Simulation summary

Crystal & Space group & Case & Functional & Remark & Calculated band gap [eV] & experiment \\
\hline
MoW$_3$Se$_4$Te$_4$ & Pmm2, #25 & under uniaxial strain of -1% in the [001] direction & optB88-vdW & - & 0.7 & - \\
GaB5N4As2 & P3m1 & at 4 GPa & rev-vdW-DF2 & - & 0.0 & - \\
GeSi2N4 & P21/m & -3% biaxial strain in the (001) plane & HSE06@PBE & - & 5.4 & - \\
TiSn3Se8 & P-3m1 & - & PBE+D3(BJ) & - & 0.0 & - \\
Pt$_5$SbPb & P4/mmm, #123 & - & BLYP & - & 0.0 & - \\
GeSiO$_4$ & P2$_1$/c, #14 & - & PBE & - & 2.7 & - \\
AlSiGeTaO$_8$ & I$\bar{4}$m2, #119 & - & HSE06 & - & 5.4 & - \\
chromium(III) telluride & R$\bar{3}$, #148 & - & LDA & - & 0.0 & - \\
cubic perovskite SrNbO3 & Pm-3m & -2% uniaxial strain along [001] & PBEsol & - & 0.0 & - \\
IrTe2 & Pa-3 & - & HSE03 & - & 0.0 & IrTe2 (C2/m): band gap = 0 eV (a metal, no gap) \\
lanthanum iodide & P6$_3$/m, #176 & - & HSE06@PBE & - & 4.2 & LaI3 (Cmcm): band gap = 3.3 eV \\
Ge2SiN4 & Pm & - & B3LYP & - & 5.1 & - \\
Zr$_2$BaSrO$_6$ & P4/mmm, #123 & - & PBE0@PBE & - & 5.8 & - \\
α-quartz-type gallium arsenate & P3$_1$21, #152 & - & HSE06@PBE & - & 5.1 & - \\
AlV$_2$Ti$_2$N$_3$ & P6$_3$mc, #186 & at 12 gigapascals & r2SCAN & - & 0.0 & - \\
InAuMg$_2$ & Pmm2, #25 & (010)-plane biaxial strain: -2% & PBE & - & 0.0 & - \\
HfZrS4 & - & sheet & r2SCAN & - & 1.6 & - \\
WMoSe3Te & P3m1 & -2.4% uniaxial strain along [0001] & GW (G0W0 from PBE) & - & 0.9 & - \\
chalcopyrite CuAlSe2 & I-42d & - & PBE & - & 0.9 & band gap = 2.67 eV (295 K) \\
AlBN$_2$ & - & 2D sheet & GLLB-SC & - & 6.5 & - \\
cubic lithium bismuthide & Fm$\bar{3}$m, #225 & (001)-plane biaxial strain: +1.2% & PBE0@PBE & - & 1.4 & unstrained Li3Bi (Fm-3m): band gap = 0.7 eV (thermal gap) \\
SnSiO4 & C2221 & - & HSE06@PBE & - & 4.8 & - \\
CSiO$_4$ & F$\bar{4}$3m, #216 & - & PBE & - & 6.0 & - \\
WPI & - & 2D sheet, isotropic in-plane strain of +3% & LDA & - & 0.0 & - \\
CdZnSe2 & P3m1 & -3% uniaxial strain along [1-100] & HSE06@PBE & - & 1.5 & unstrained CdZnSe2 (alloy, F-43m): band gap = 2.1 eV (experimental value quoted from Adachi's 2009 compilation) \\
21R-silicon carbide & R3m, #160 & - & GFN1-xTB (tight binding) & - & 2.2 & band gap = 2.86 eV (21R, 4.2 K, indirect, exciton gap (exciton binding energy not added)) \\
Sc$_2$YN$_3$ & P$\bar{3}$m1, #164 & under uniaxial strain of -2% in the [0001] direction & PBE & - & 0.0 & - \\
cinnabar-type mercuric oxide & - & - & r²SCAN+D3(BJ) & - & 1.4 & HgO (Pnma): band gap = 2.2 eV (at an unstated temperature) \\
AlGaNi$_6$ & P4/mmm, #123 & (001)-plane biaxial strain: +3% & PBEsol & - & 0.0 & - \\
SnZn$_2$SiO$_6$ & R3, #146 & - & PBE0@PBE & - & 5.0 & - \\
Ga5AlN6 & Cm & -2.4% uniaxial strain along [010] & HSE06@PBE & - & 3.3 & - \\
WMoO6 & Pmm2 & +3.38% shear strain between [010] and [100] & LDA & doubtful: the gap is so narrow that the bands may be crossed or inverted & 0.1 & - \\